Crystal; Space group; System; Functional; V/N [A^3/atom]; measured
orthorhombic Au1 Ca1 Cu1 La1; Amm2; -; r2SCAN+rVV10; 25.0; -
MoCu2; R-3m; -; DFT-HSE06; 13.4; -
RuAl2; Fddd; at 8 GPa; DFT-PBEsol; 13.2; -
rhombohedral ordered In0.4Ga0.6As0.8Sb0.2; R3m; -; PET-OMAD-S (machine-learned potential); 26.0; -
ZnSiN2; R3m; -1% biaxial strain in the (10-10) plane; PET-OMat-S+D3(BJ) (machine-learned potential); 10.4; -
tetragonal Hf2 Mg1 Sn1; P4/mmm; -; DFT (LDA); 20.0; -
TiW; P4/nmm; -; DFT-PBEsol; 15.9; -
Y3AlC; Pm-3m; -; DFT-PBEsol; 22.6; -
cubic Ru1 Ta2 W1; Fm-3m; -; DFT-r2SCAN; 16.2; -
orthorhombic Ba1 H4 Pt1; Immm; -; OFR2; 13.6; -
KHg2-type SrAl2; -; -; DFT-HSE06; 25.0; -
tetragonal ordered Hf2.5Zr0.5As4; I-4; -; r2SCAN+SOC; 19.1; -
trigonal Pd1 Zn2; P-3m1; -; DFT-r2SCAN; 14.4; -
cubic I1 K2 O6 Y1; Fm-3m; -; DFT (LDA); 13.8; -
monoclinic Cd5 Mg1 Te6; Pm; -; PBEsol+D3(BJ); 33.4; -
SnPbGe2Si8; P1; -; SevenNet-l3i5 (machine-learned potential); 23.6; -
triclinic Al1 As1 In3 N2 P1; P1; -; DFT-r2SCAN; 19.0; -
cubic Mg1 Pt1 Rh1 Sc1; F-43m; -; HISS; 15.8; -
tetragonal Cu7 Ru1; P4/mmm; -; DFT-PBEsol; 11.7; -
rutile vanadium dioxide; -; -; GAM; 10.2; volume 9.77 Å³/atom (diffraction)
cubic Ag3 Pt1; Pm-3m; -; vdW-DF2; 19.2; -
tetragonal H4 I1 N1; P4/nmm; -; DFT (LDA); 12.3; -
rhombohedral Au1 Na4 P2 Rb1; R-3m; -; DFT-r2SCAN; 25.7; -
RbCsAg3AuP2; Cm; -; DFT-r2SCAN; 32.3; -